Calculated properties

Compound, Symmetry, Case, Functional, Result, lab value
trigonal bismuth oxysulphide (Bi2O2S), P-3m1, -, DFT-r2SCAN, cell volume per atom 18.5 Å3/atom, -
WC-type tantalum(IV) carbide, -, -, vdW-DF-C09, cell volume per atom 11.4 Å3/atom, TaC (Fm-3m): volume 11.04 Å³/atom (diffraction)
SrAlSiH, P3m1, -, DFT (LDA), cell volume per atom 17.9 Å3/atom, -
tetragonal ordered Mg0.5Zn0.5O, P-4m2, (100)-plane biaxial strain: -0.8%, PW91, calculated direct band gap 1.977 eV, "Mg0.5Zn0.5O (alloy, P63mc): band gap 4.5 eV (film)"